{"formula": "CaAuSb", "sg": "P6_3mc", "case": "(10-10) in-plane biaxial strain of +0.8%", "xc": "r2SCAN-L", "mean atomic volume [Å³ per atom]": 25, "experiment": "unstrained CaAuSb (P63/mmc): volume 23.85 Å³/atom (diffraction)"}
{"formula": "HfTi2Mo2N5", "sg": "R-3m", "xc": "BEEF-vdW", "density of electronic states g(E) within roughly 0.2 eV on either side of the Fermi level [states/eV per atom]": 0.543}
{"formula": "Na2AlH5", "sg": "P4/mmm", "xc": "DFT (r2SCAN)", "mean atomic volume [Å³ per atom]": 12}
{"formula": "Cu2Tl2SiGeSe8", "sg": "C2", "xc": "DFT (r2SCAN)", "mean atomic volume [Å³ per atom]": 26}